Computed values

Compound, Space group, Case, measured, Theory, Remark, Result
As1 Li1 N2, I-42d, -, -, HSE06, doubtful, orientationally averaged effective hole mass (harmonic average) 1.498 mₑ
Se1 Zr2, P63/mmc, -, Se1 Zr2 (Pnnm): volume 19.91 Å³/atom (diffraction), LDA, -, V/N 21 Å³ per atom
ordered In0.75Ga0.25Se0.5S0.5, R3m, "(0001) biaxial strain, ε = +1%", -, r2SCAN+D3(BJ), -, ε_⊥ (normal to the (0001) plane) -0.710 %
Cd1 O6 Pb1 Te1, P312, -, -, LDA, -, calculated minimum vertical band gap 1.150 eV
Ca1 P4 Sr2 Zn2, C2/m, -, -, MACE-MPA-0 (machine-learned potential), -, shear modulus (VRH average) 33.10 GPa; polycrystalline Young's modulus (Hill) 83.19 GPa; maximum zone-centre vibrational frequency of the computational cell 346.5 cm⁻¹; enthalpy of mixing ΔH_mix from the C2/m end members Sr3Zn2P4 and Ca3Zn2P4 -8.078 meV/atom; Poisson's ratio ν_H in the Hill approximation 0.257; polycrystalline P-wave velocity 5.094 km s⁻¹
MgLa2Y, P4/mmm, -, -, LDA, -, formation energy from the elements 0.0 eV/atom
Cl6 Cs2 Li1 Sc1, P-3m1, -, -, PET-OMat-S (machine-learned potential), without LO-TO splitting, highest phonon wavenumber at q = 0 (without LO–TO splitting) 371 cm⁻¹
Rb1 S2 Y1, R3m, -, -, PBEsol, -, formation energy from the elements -1.9 eV/atom
MgMo2Se4, Fd-3m, -, -, HSE06, not the ground state, calculated band gap 1.1 eV
Fr1 Hg1 Li1 S2, I-4m2, -, -, r2SCAN, -, formation energy from the elements -1.0 eV/atom
ordered CdS0.2Se0.2Te0.6, R3m, -, -, MACE-MPA-0 (machine-learned potential), without LO-TO splitting, highest phonon wavenumber at q = 0 (without LO–TO splitting) 243 cm⁻¹
MgZrRu4, F-43m, -, -, OFR2, -, calculated band gap 0.0 eV